First-principles data

The (10-12) surface of RbPbIO6 (P6322) (ending in O over O, from the bulk band edges) was studied in HSE, where its ionization potential equals 8.00 eV.

Within HSE, orthorhombic GeVO₄(100) (Cmmm) (terminated by O over GeVO₂, from the bulk band edges) is found to have an ionization potential of 8.05 eV.

The (201) surface of CsSbF4 (Pbam) (ending in half a plane of F over F, from the bulk band edges) was studied in HSE, where its ionization potential equals 7.38 eV.

Within r²SCAN, monoclinic Ag₃PdF₇(100) (Cm) (terminated by 2 F over F, from the bulk band edges) is found to have an ionization potential of 7.22 eV.

The (130) surface of CaTi2O4 (Cmcm) (ending in CaO over 2 O, from the bulk band edges) was studied in r²SCAN+U, where its ionization potential equals 2.55 eV.

hexagonal Ba₅As₃(101̄1) (P6₃/mcm) (terminated by Ba over As, from the bulk band edges) was studied in HSE, where its ionization potential equals 2.67 eV.

orthorhombic MgSi₂B₁₂(101) (Pnma) (terminated by B over SiB₃, Mg, 2 B, 2 B, B, SiB₃, Mg, 3 B, Si, B, 2 B, 2 B, 3 B and Si, from the bulk band edges) was studied in HSE, where its ionization potential equals 5.32 eV.

β-CuSCN(112̄0) (P6₃mc) (terminated by CuSCN over CuSCN, from the bulk band edges) was studied in HSE, where its ionization potential equals 5.54 eV. Measurements on CuSCN (beta-CuSCN, P63mc) find an ionisation energy of 5.72 eV (film, synchrotron photoelectron spectroscopy).

Within HSE, monoclinic KLi₂(OH)₃(001) (P2₁/m) (terminated by H over O, from the bulk band edges) is found to have an ionization potential of 5.90 eV.

trigonal BaAg₂S₂(101̄1) (P3̄m1) (terminated by Ag over S, from the bulk band edges) was studied in r²SCAN, where its ionization potential equals 4.35 eV.

orthorhombic Ba₄AgAuO₆(100) (Cmcm) (terminated by O over O and 2 Ba, from the bulk band edges) was studied in HSE, where its ionization potential equals 3.40 eV.

monoclinic La₁₅GdO₂₄(110) (C2) (terminated by LaO₂ over La₃O₄, from the bulk band edges) was studied in HSE, where its ionization potential equals 4.98 eV.

Within r²SCAN, cubic Rb₂TiF₆(111) (Fm3̄m) (terminated by Rb over 3 F, from the bulk band edges) is found to have an ionization potential of 8.51 eV.

Within r²SCAN+rVV10, monoclinic Ag₂CdGeTeSe₃(110) (Cm) (terminated by half a layer of Cd over Te, from the bulk band edges) is found to have an ionization potential of 5.04 eV.

Within r²SCAN+U, tetragonal Sr₂MnMoO₆(101) (I4/m) (terminated by half a layer of Mn over O, from the bulk band edges) is found to have an ionization potential of 3.11 eV.

Within r²SCAN+rVV10, tetragonal In₂GeSe(101) (I4̄2d) (terminated by half a layer of In over Se, from the bulk band edges) is found to have an ionization potential of 4.99 eV.

Within r²SCAN+U, tetragonal FeHfSbO₆(110) (P4₂nm) (terminated by 3 O over Fe₂Hf₂Sb₂O₆, from the bulk band edges) is found to have an ionization potential of 7.98 eV.

Within r²SCAN+rVV10, triclinic Pd(AsF₆)₂(011̄) (P1̄) (terminated by F over F and F, from the bulk band edges) is found to have an ionization potential of 10.09 eV.

Within r²SCAN, a (201)-oriented surface of monoclinic La₂O₂(O₂) (C2/m) (terminated by O over La, from the bulk band edges) is found to have an ionization potential of 4.94 eV.

Within HSE, the (11-20) surface of Y2AgAuS4 (P-6m2) (ending in Y2AgAuS4 over Y2AgAuS4, from the bulk band edges) is found to have an ionization potential of 5.91 eV.

tetragonal ordered Mg₀.₅Cd₀.₅Te(001) (P4̄m2) (terminated by half a layer of Cd over Te, from the bulk band edges) was studied in HSE, where its ionization potential equals 5.93 eV.

tetragonal BaMg₂Sb₂(001) (I4/mmm) (terminated by half a layer of Ba over Sb, from the bulk band edges) was studied in r²SCAN+rVV10, where its ionization potential equals 2.14 eV.

Within HSE, rhombohedral As₂Te₂S(101̄4) (R3̄m) (terminated by As over Te, from the bulk band edges) is found to have an ionization potential of 5.21 eV.

Within HSE, rhombohedral Ge₄As₂Te₇(0001) (R3̄m) (terminated by Te over As, from the bulk band edges) is found to have an ionization potential of 4.36 eV.

Within r²SCAN+U, hexagonal K₂MnF₆(112̄0) (P6₃mc) (terminated by 2 F over K₂MnF₂, from the bulk band edges) is found to have an ionization potential of 9.03 eV.

Within r²SCAN+rVV10, the (100) surface of K2Te3 (Pnma) (ending in Te over K2Te, from the bulk band edges) is found to have an ionization potential of 4.90 eV.

The (013) surface of DySBr (Pmmn) (ending in Br over half a plane of S, Dy and Br, from the bulk band edges) was studied in r²SCAN+rVV10 (remark: 4f levels left out), where its ionization potential equals 7.09 eV.

Within HSE, the (310) surface of Sr5TeSe4 (I4/m) (ending in Sr over Sr3TeSe4, from the bulk band edges) is found to have an ionization potential of 5.01 eV.

Within r²SCAN+U, monoclinic SrNi₂(PO₄)₂·2H₂O(001) (C2/m) (terminated by half a layer of Ni over OH, from the bulk band edges) is found to have an ionization potential of 6.96 eV.

monoclinic La₂MoN₄(011) (P2₁/c) (terminated by N over N and LaN, from the bulk band edges) was studied in HSE, where its ionization potential equals 4.43 eV.

Within r²SCAN+U, triclinic SrNi₂(PO₄)₂(011̄) (P1̄) (terminated by O over O and O, from the bulk band edges) is found to have an ionization potential of 7.03 eV.

Within r²SCAN, the (10-10) surface of SrCu2GeS4 (P3221) (ending in half a plane of S over Ge, from the bulk band edges) is found to have an ionization potential of 4.93 eV.